{"compound": "Sn0.619Mo0.381S2", "space_group": "P-3m1, trigonal", "system": "configurationally random alloy", "method": "r²SCAN+rVV10", "cell volume per atom [Å^3/atom]": 21.8}
{"compound": "La5Sn2O12 (lanthanum tin oxide)", "space_group": "C2/m, monoclinic", "method": "r2SCAN meta-GGA", "cell volume per atom [Å^3/atom]": 15.9}
{"compound": "BaSrNb5O9", "space_group": "P4/mmm, tetragonal", "system": "configurationally random alloy", "method": "r2SCAN meta-GGA", "cell volume per atom [Å^3/atom]": 13.2}
{"compound": "Sr-Ni compound SrNi", "space_group": "R-3m, rhombohedral", "method": "r²SCAN+rVV10", "cell volume per atom [Å^3/atom]": 28.1}
{"compound": "Pd0.254Rh0.746", "space_group": "Fm-3m, cubic", "system": "configurationally random alloy", "method": "r2SCAN meta-GGA", "cell volume per atom [Å^3/atom]": 14.0}
{"compound": "Co0.75Zn0.25PtF6", "space_group": "R-3, rhombohedral", "system": "configurationally random alloy", "method": "r²SCAN+U", "cell volume per atom [Å^3/atom]": 12.3}
{"compound": "MgVAlO4", "space_group": "I4_1/amd, tetragonal", "system": "configurationally random alloy", "method": "r²SCAN+U", "cell volume per atom [Å^3/atom]": 10.1}
{"compound": "Cs-Pd-Bi compound CsPd2Bi2", "space_group": "C2/m, monoclinic", "method": "r²SCAN+rVV10", "cell volume per atom [Å^3/atom]": 30.6}
{"compound": "Zr0.75Hf0.25Ge2", "space_group": "Cmcm, orthorhombic", "system": "configurationally random alloy", "method": "r2SCAN meta-GGA", "cell volume per atom [Å^3/atom]": 18.1}
{"compound": "TlTaOBr4", "space_group": "C2, monoclinic", "method": "r²SCAN+rVV10", "cell volume per atom [Å^3/atom]": 26.8}
{"compound": "V1.25Al0.75O3", "space_group": "C2/c", "system": "random alloy", "method": "r²SCAN+U", "cell volume per atom [Å^3/atom]": 9.6}
{"compound": "NaCl-type tin arsenide", "method": "r2SCAN meta-GGA", "cell volume per atom [Å^3/atom]": 23.8}
{"compound": "zircon-type yttrium orthovanadate", "experiment": "volume = 13.28 Å³/atom (diffraction)", "method": "r2SCAN meta-GGA", "cell volume per atom [Å^3/atom]": 13.3}
{"compound": "Sn0.758Si0.242Se2", "space_group": "P-3m1, trigonal", "system": "configurationally random alloy", "method": "r²SCAN+rVV10", "cell volume per atom [Å^3/atom]": 25.3}
{"compound": "Zn0.125Mg0.875TiO3", "space_group": "R-3, rhombohedral", "system": "configurationally random alloy", "method": "r2SCAN meta-GGA", "cell volume per atom [Å^3/atom]": 10.2}
{"compound": "ZrTeS", "space_group": "P-3m1, trigonal", "system": "configurationally random alloy", "method": "r²SCAN+rVV10", "cell volume per atom [Å^3/atom]": 27.9}